| formula | symmetry | system | functional | volume per atom [Å³ per atom] | experimental value |
|---|---|---|---|---|---|
| Ba2SeTe | R-3m | - | PET-OMAD-S (machine-learned potential) | 38.4 | - |
| Sr2Ca2Ru4SiGe3 | I4mm | +0.8% biaxial strain in the (001) plane | DFT-PBEsol | 21.4 | - |
| Ti4Bi2Sb5As | Amm2 | +1.2% biaxial strain in the (010) plane | PET-OMat-S (machine-learned potential) | 22.5 | - |
| NaLiTeO4 | I-4 | +2.4% uniaxial strain along [110] | DFT-PBEsol | 16.4 | - |
| GdRbS2 | R-3m | - | PET-OMat-S (machine-learned potential) | 28.4 | volume = 27.92 Å³/atom (293 K, diffraction) |
| B2PSb | P-4m2 | - | DFT (r2SCAN) | 14.7 | - |
| BaCaZn2Pb2 | P-3m1 | - | HSEsol | 27.7 | - |
| InAl4SbAs4 | Imm2 | - | DFT (r2SCAN) | 25.2 | - |
| MgCd2WO6 | R3 | at 7.5 GPa | DFT-PBEsol | 11.0 | - |
| Zn5Se4Te | C2/m | - | DFT (r2SCAN) | 20.1 | - |
| V2Nb2CN | P3m1 | - | optB86b-vdW | 12.4 | - |
| Sr2PdPtSb2 | Pc | - | MACE-MPA-0 (machine-learned potential) | 27.6 | - |
| SrZnNiSi2N | F222 | - | hybrid DFT (HSE06) | 15.6 | - |
| ScGe2 | Cmcm | +3.6% uniaxial strain along [001] | hybrid DFT (HSE06) | 18.6 | - |
| MgZr3N4 | I4/mmm | - | hybrid DFT (HSE06) | 11.5 | - |
| Hg2Mg3S5 | R3m | - | DFT (r2SCAN) | 24.0 | - |
| BaMg2O3 | Immm | - | PET-OMAD-S (machine-learned potential) | 13.2 | - |
| BaTa2O6 | P4/mmm | - | PET-OMat-S (machine-learned potential) | 14.5 | - |
| SrPbF6 | Fm-3m | - | DFT-PBEsol | 22.3 | SrPbF6 (P42/mmc): volume = 15.20 Å³/atom (diffraction) |
| Cs4Au2HCl | P2/m | - | DFT-PBEsol | 40.8 | - |
| HfTiSi | P4/nmm | +0.8% uniaxial strain along [110] | MACE-MPA-0 (machine-learned potential) | 17.2 | - |
| Mg2Pb2SnS5 | R3m | -1.2% uniaxial strain along [0001] | DFT (r2SCAN) | 22.5 | - |
| S | C2221 | - | DFT (LDA) | 21.9 | S (Fddd): volume = 25.76 Å³/atom (298 K, diffraction) |
| LaAgAu2 | I4/mmm | - | mBEEF | 22.4 | - |